DFT results

DFT-PBEsol predicts that MnFeSb (space group P4/nmm) has a volume per atom of 15.3 Å³/atom.
DFT-PBEsol predicts that TaVN2 (space group P4/mmm) (at 2.5 GPa) has a volume per atom of 9.6 Å³/atom.
MACE-MPA-0 (machine-learned potential) predicts that Cu2MgSiSe4 (space group P-3m1) has a volume per atom of 23.8 Å³/atom. Experimentally, Cu2MgSiSe4 (Pmn21) has a volume of 21.98 Å³/atom (293 K, diffraction).
MACE-MPA-0 (machine-learned potential) predicts that GeSi2O6 (space group C222) (under uniaxial strain of +1% in the [001] direction) has a volume per atom of 14.9 Å³/atom.